La₂O₉Sn₃Sr (P3̄m1) / PET-OMat-S (machine-learned potential) / V/N 15.2 Å3/atom
CaMnS₂ (I4₁/amd) / DFT-PBE / effective mass of electrons 0.67 m_e
Mg2TiSiO6 (R3) / DFT-PBEsol / directionally averaged hole effective mass (harmonic mean) 1.630 m_e
ErGa₂ (P6/mmm), +1% biaxial (101̄0) strain at constant perpendicular cell length / SCAN / N(E) within ~0.2 eV of E_F 0.820 states/eV per atom / avg. Fermi velocity v_F 3.563 10⁵ m/s / spin polarization near the Fermi level -56.23 % / maximum spin magnetic moment on a single atom 2.975 Bohr magnetons
ilmenite-type GeMnO₃, uniaxial [0001] strain of -2% / PET-OMat-S (machine-learned potential) / V/N 10.8 Å3/atom; vs measured: unstrained GeMnO3 (Pbca): volume = 12.20 Å³/atom (diffraction)
HfNbO₆PbSr (F4̄3m) / MACE-MPA-0 (machine-learned potential) / V/N 14.1 Å3/atom
Au3Pd2Cu2Al2 (P3m1), -0.75% uniaxial strain along [0001] / DFT-PBEsol / lattice parameter a 4.338 Å / lattice parameter c 8.164 Å / theoretical density 12.29 g/cc / average nearest-neighbor distance ⟨d_NN⟩ 2.569 Å / distance from gold to the closest atom in its first coordination shell 2.567 Å / longest Au–X distance (X = first-shell neighbor) 3.097 Å
LaScB2S6 (R-3), on the lattice of LuScB2S6 / revTPSS (remark: doubtful: the result may have an error that comes from the set-up or the analysis) / effective mass of electrons 0.74 m_e
MoS₇SeW₃ (P3m1) / HSE06@PBE / computed energy gap 1.12 eV
La3GdO4Br4 (P4mm) / PBE+U / E_f -3.38 eV per atom
tetragonal Br₆K₂Sn, (001) plane strained biaxially by -1.2% / MACE-MPA-0 (machine-learned potential) / strain energy 0.404 meV per atom / average in-plane stress (tensile positive) -0.138 GPa
FeO (Fm3̄m) / DFT (LDA) / net spin moment 2.00 μB per atom